With r2SCAN, we obtain for NaN3 (space group R-3m) a unit-cell parameter a of 3.588 angstrom, a cell parameter along the c axis of 15.27 angstrom, a crystal density of 1.902 g/cm³, an average distance from each atom to its closest neighbor of 1.505 angstrom, a minimum first-shell coordination distance d_min of Na of 2.481 angstrom and a longest Na–neighbour distance in the first coordination sphere of 2.481 angstrom. As measured, NaN3 (R-3m) has a = 3.646, c = 15.223 Å (β, single crystal, X-ray diffraction) and a density of 1.846 g/cm³ (F5_1, trigonal).

Calculations on wurtzite ZnSe (space group P63mc) (at 1 GPa) with PBEsol yield a unit-cell parameter a of 3.960 angstrom, a cell parameter along the c axis of 6.510 angstrom, a crystal density of 5.424 g/cm³, an average distance from each atom to its closest neighbor of 2.429 angstrom, a minimum first-shell coordination distance d_min of Zn of 2.429 angstrom and a longest Zn–neighbour distance in the first coordination sphere of 2.433 angstrom. In experiments on ZnSe (wurtzite, P63mc) at ambient pressure, a = 3.996 Å (298 K) and the density is 5.26 g/cm³ (300 K).

Calculations on tetragonal PtS (space group P42/mmc) with r2SCAN yield a unit-cell parameter a of 3.496 angstrom, a cell parameter along the c axis of 6.111 angstrom, a crystal density of 10.10 g/cm³, an average distance from each atom to its closest neighbor of 2.322 angstrom, a minimum first-shell coordination distance d_min of S of 2.322 angstrom and a longest S–neighbour distance in the first coordination sphere of 2.322 angstrom. Measurements on PtS (P42/mmc) find a = 3.47, c = 6.11 Å (cooperite, tetragonal) and a density of 10.254 g/cm³ (cooperite, X-ray).

Calculations on tetragonal Hf2Ge (space group I4/mcm) (at 6 GPa) with PBEsol yield a unit-cell parameter a of 6.460 angstrom, a cell parameter along the c axis of 5.194 angstrom, a crystal density of 13.16 g/cm³, an average distance from each atom to its closest neighbor of 2.710 angstrom, a minimum first-shell coordination distance d_min of Hf of 2.766 angstrom and a longest Hf–neighbour distance in the first coordination sphere of 3.453 angstrom. When Hf2Ge (CuAl2 type, I4/mcm) at ambient pressure is measured, a = 6.58, c = 5.37 Å.

With r2SCAN, we obtain for tetragonal Pt3Ga (space group I4/mcm) a unit-cell parameter a of 5.497 angstrom, a cell parameter along the c axis of 7.928 angstrom, a crystal density of 18.16 g/cm³ and an average distance from each atom to its closest neighbor of 2.600 angstrom. Measurements on it find a = 5.492, c = 7.81 Å (γ1', SiU3 type).

With PBEsol, we obtain for NaCl (at 4 GPa) a unit-cell parameter a of 5.385 angstrom, a crystal density of 2.485 g/cm³, an average distance from each atom to its closest neighbor of 2.693 angstrom, a minimum first-shell coordination distance d_min of Na of 2.693 angstrom, a longest Na–neighbour distance in the first coordination sphere of 2.693 angstrom and a relative volume variation of -11.00 %. In experiments on NaCl (Fm-3m) at ambient pressure, a = 5.64 Å (298 K). In experiments on NaCl (cubic, Fm-3m) at ambient pressure, the density is 2.163 g/cm³ (single crystal, 298 K).

Calculations on zinc-blende BeSe (space group F-43m) (at 5 GPa) with PBEsol yield a unit-cell parameter a of 5.034 angstrom, a crystal density of 4.581 g/cm³, an average distance from each atom to its closest neighbor of 2.180 angstrom, a minimum first-shell coordination distance d_min of Se of 2.180 angstrom, a longest Se–neighbour distance in the first coordination sphere of 2.180 angstrom and a relative volume variation of -5.451 %. Experiment gives BeSe (sphalerite, F-43m) at ambient pressure a = 5.13 Å and a density of 4.315 g/cm³.

Calculations on antifluorite Na2Te with PBEsol yield a unit-cell parameter a of 7.255 angstrom, a crystal density of 3.020 g/cm³, an average distance from each atom to its closest neighbor of 3.141 angstrom, a minimum first-shell coordination distance d_min of Te of 3.141 angstrom and a longest Te–neighbour distance in the first coordination sphere of 3.141 angstrom. In the lab, Na2Te (Fm-3m) shows a = 7.314 Å (antifluorite) and a density of 2.9 g/cm³.

With PBEsol, we obtain for frankdicksonite (BaF2) (-3% biaxial strain in the (111) plane) a unit-cell parameter a of 6.102 angstrom, a crystal density of 5.137 g/cm³, an average distance from each atom to its closest neighbor of 2.624 angstrom, a minimum first-shell coordination distance d_min of F of 2.624 angstrom, a longest F–neighbour distance in the first coordination sphere of 2.699 angstrom and a lattice strain perpendicular to the (111) planes of 2.904 %. In the lab, unstrained BaF2 (CaF2 type (C1), Fm-3m) shows a = 6.18 Å. In the lab, unstrained BaF2 (cubic, Fm-3m) shows a density of 4.83 g/cm³ (298 K).

With PBEsol, we obtain for HfZr3N4 (space group P-6m2) a unit-cell parameter a of 3.155 angstrom, a cell parameter along the c axis of 10.85 angstrom, a crystal density of 9.022 g/cm³ and an average distance from each atom to its closest neighbor of 2.267 angstrom.

Calculations on rhombohedral ZrSiC2 (space group R3m) with r2SCAN yield a unit-cell parameter a of 3.309 angstrom, a cell parameter along the c axis of 16.90 angstrom, a crystal density of 4.456 g/cm³, an average distance from each atom to its closest neighbor of 1.973 angstrom, a minimum first-shell coordination distance d_min of Si of 1.890 angstrom and a longest Si–neighbour distance in the first coordination sphere of 1.994 angstrom.

With PBEsol, we obtain for cubic Li2ZnGe (space group F-43m) a unit-cell parameter a of 6.074 angstrom, a crystal density of 4.502 g/cm³ and an average distance from each atom to its closest neighbor of 2.630 angstrom. In the lab, it shows a = 6.114 Å (cubic, single crystal, 173 K, single-crystal X-ray diffraction). In the lab, Li2ZnGe (low-temperature β, Li2ZnSi type, P-3m1) shows a density of 3.77 g/cm³ (X-ray density, X-ray diffraction).

Calculations on hexagonal TaB2 (at 6 GPa) with PBEsol yield a unit-cell parameter a of 3.071 angstrom, a cell parameter along the c axis of 3.265 angstrom, a crystal density of 12.62 g/cm³, an average distance from each atom to its closest neighbor of 1.985 angstrom, a minimum first-shell coordination distance d_min of B of 1.773 angstrom and a longest B–neighbour distance in the first coordination sphere of 1.773 angstrom. As measured, TaB2 (AlB2 type, P6/mmm) at ambient pressure has a = 3.08, c = 3.27 Å and a density of 12.6 g/cm³ (X-ray).

With r2SCAN, we obtain for half-Heusler LiAlSi a unit-cell parameter a of 5.910 angstrom, a crystal density of 1.995 g/cm³, an average distance from each atom to its closest neighbor of 2.559 angstrom, a minimum first-shell coordination distance d_min of Si of 2.559 angstrom and a longest Si–neighbour distance in the first coordination sphere of 2.559 angstrom. In experiments on LiAlSi (F-43m), a = 5.931 Å (diffraction).

Calculations on w-BN (space group P63mc) (+1.6% biaxial strain in the (11-20) plane) with PBEsol yield a unit-cell parameter a of 2.571 angstrom, a cell parameter along the c axis of 4.273 angstrom, a crystal density of 3.403 g/cm³, an average distance from each atom to its closest neighbor of 1.566 angstrom, a minimum first-shell coordination distance d_min of B of 1.566 angstrom and a longest B–neighbour distance in the first coordination sphere of 1.601 angstrom. As measured, unstrained BN (w-BN, P63mc) has a = 2.55, c = 4.213 Å (298 K, X-ray structural analysis). As measured, unstrained BN (wurtzite, P63mc) has a density of 3.48 g/cm³ (300 K).

With PBEsol, we obtain for Cu (+1% uniaxial strain along [111]) a unit-cell parameter a of 3.568 angstrom, a crystal density of 9.293 g/cm³, an average distance from each atom to its closest neighbor of 2.512 angstrom, a minimum first-shell coordination distance d_min of Cu of 2.512 angstrom, a longest Cu–neighbour distance in the first coordination sphere of 2.534 angstrom and a mean strain normal to the load axis of -0.279 %. Measurements on unstrained Cu (cubic, Fm-3m) find a density of 8.92 g/cm³ (293 K). Measurements on unstrained Cu (fcc, Fm-3m) find a = 3.62 Å.